At the rev-vdW-DF2 level, TiReS2TeSe (No. 156) (superlattice with a 2 + 2 repeat) shows an E_form of -0.63 eV atom⁻¹.

At the PET-OMAD-S (machine-learned potential) level, InGa3As2Sb2 (Pm) shows an E_form of -0.17 eV atom⁻¹.

At the PET-MAD-S 1.6+D3(BJ) (machine-learned potential) level, AlAsS2Se2 (No. 81) shows an E_form of -0.49 eV atom⁻¹.

At the AM05 level, silver subfluoride (Ag2F) shows an E_form of -0.68 eV atom⁻¹. When it is measured, the formation enthalpy is -211 kJ/mol, or -0.729 eV/atom (298.15 K).

At the r²SCAN level, LaYGe4 (No. 191) (superlattice with a 1 + 1 repeat) shows an E_form of -0.63 eV atom⁻¹.

At the PET-OMAD-S (machine-learned potential) level, In4Sb3P (P-43m) shows an E_form of -0.08 eV atom⁻¹.

According to LDA, full-Heusler Co2FeSi (remark: doubtful: it includes the strain energy of another functional's geometry) has an E_form of -0.35 eV atom⁻¹. When it is measured, the formation enthalpy is -154 kJ/mol (powder, 298 K, high-temperature direct synthesis calorimetry).

According to rSCAN, Li2ClBr (No. 26) (remark: doubtful: it includes the strain energy of another functional's geometry) has an E_form of -1.96 eV atom⁻¹.

At the SevenNet-0 (machine-learned potential) level, Cu4CoNiSn2 (No. 12) (superlattice with a 2 + 2 repeat) shows an E_form of -0.02 eV atom⁻¹.

According to r²SCAN, Sc2ZrAs2SeS (No. 25) (superlattice with a 2 + 2 repeat) (remark: doubtful: it includes the strain energy of another functional's geometry) has an E_form of -1.52 eV atom⁻¹.

According to GGA-PBEsol, Fe2SbTe (No. 187) has an E_form of -0.04 eV atom⁻¹.

At the GGA-PBE level, PtPdSi2 (Pmc21) shows an E_form of -0.60 eV atom⁻¹.

According to LDA, HfZrSe2Te2 (No. 6) has an E_form of -1.14 eV atom⁻¹.

According to LDA, In3GaTeSeS2 (No. 156) (superlattice with a 2 + 2 repeat) (remark: doubtful: it includes the strain energy of another functional's geometry) has an E_form of -0.50 eV atom⁻¹.

At the MACE-MPA-0 (machine-learned potential) level, Al3PSb2 (Imm2) shows an E_form of -0.28 eV atom⁻¹.

According to PET-MAD-S 1.6 (machine-learned potential), Y2CF (No. 166) has an E_form of -1.80 eV atom⁻¹.